First-principles data

* GaRbH4 (F-43m): DFT-HSE06 volume 19 Å³ per atom
* HgAg2Cl2Br2 (C2): DFT-HSE06 volume 32 Å³ per atom
* Rb3BAs2 (C2/c): PBEsol0 volume 34 Å³ per atom; vs expt.: volume 34.62 Å³/atom (diffraction)
* Sc2N (P6_3mc), +2.4% biaxial strain parallel to (11-20): DFT (LDA) volume 16 Å³ per atom